Simulation summary

(110) tetragonal CrCo5Al4 surface (P4/mmm, #123), 6.0 Å thick
functional: PBEsol
surface energy: 2.43 J/m2

Be2SeTe (I-42d), (110) surface, 11.4 Å film
functional: HSE06
mean distance to the nearest neighbour: 2.248 Å
distance between the film's outermost nuclei: 9.972 Å
shortest distance between two atoms: 2.135 Å

hexagonal MnWN2 (P63/mmc, #194), neutral tungsten monovacancy, 32-atom host supercell
functional: rVV10
density of states within about 0.4 eV of the Fermi level: 0.519 states/eV per atom
spin polarisation near the Fermi level: -15.15 %
largest spin moment on one atom: 2.070 μB

tetragonal Ti3Pd5 (P4/mmm, #123), niobium substitutional on palladium (next to 9 Pd and 5 Ti), 1 in every 20 substituted
functional: PET-OMAD-S (machine-learned potential)
substitution energy: 1.67 eV

trigonal HfMo3Se2Te6 (P3m1, #156), arsenic substitutional on tellurium (site 5 of 6), 1 in every 24 substituted
functional: rev-vdW-DF2
density of states within about 0.4 eV of the Fermi level: 0.313 states/eV per atom

cubic Mn3Pt (Pm-3m, #221)
functional: r2SCAN
density of states within about 0.4 eV of the Fermi level: 1.095 states/eV per atom
spin polarisation near the Fermi level: 28.16 %
largest spin moment on one atom: 3.072 μB
lab value: ordered moment = 3 μB (for Mn, give or take 0.3, at 77 K, by neutron diffraction, on a powder)

tetragonal GaAl3As2Sb2 (P-4m2, #115), neutral antisite aluminum on the arsenic sublattice, 32-atom supercell, elemental reference states
functional: PBEsol
formation energy: 3.11 eV

(11-20) trigonal NiSiP2 surface (P3m1, #156), 5.2 Å thick
functional: LDA
remark: doubtful: it includes the strain energy of another functional's geometry
surface energy: 1.11 J/m2

Ta2Al, (101) film, about 10 Å thick
functional: r2SCAN
density of states within about 0.2 eV of the Fermi level: 0.784 states/eV per atom

(11-20) rhombohedral Ca2BiS surface (R-3m, #166), 8.0 Å thick
functional: PBEsol
remark: doubtful
density of states within about 0.2 eV of the Fermi level: 0.318 states/eV per atom

(001) orthorhombic Y2InN surface (Cmcm, #63), 4.8 Å thick
functional: HSEsol
remark: doubtful: it includes the strain energy of another functional's geometry
surface energy: 1.10 J/m2

monoclinic Hf6VC7 (C2/m, #12)
functional: PBEsol
density of states within about 0.4 eV of the Fermi level: 0.239 states/eV per atom

rhombohedral TiCu9In2 (R-3m, #166), germanium substitutional on indium, 1 in every 8 substituted
functional: r2SCAN
lattice constant a: 4.866 Å
lattice constant c: 24.12 Å
mean distance from the doped site to its 16 nearest neighbours: 3.060 Å
change in volume per atom: -0.152 %

(100) orthorhombic Ca2CdBi2 surface (Cmc21, #36), 7.1 Å thick
functional: HSE03+SOC
calculated smallest direct gap: 0.294 eV

tetragonal RhPt4Al5 (P4/m, #83)
functional: r2SCAN
volume: 14.2 Å³/atom

monoclinic Sr2HfSnO6 (P21/c, #14), neutral oxygen monovacancy (site 2 of 3), 40-atom host supercell
functional: HISS
calculated widest gap near the Fermi level: 4.471 eV
calculated gap between filled and empty levels: 4.471 eV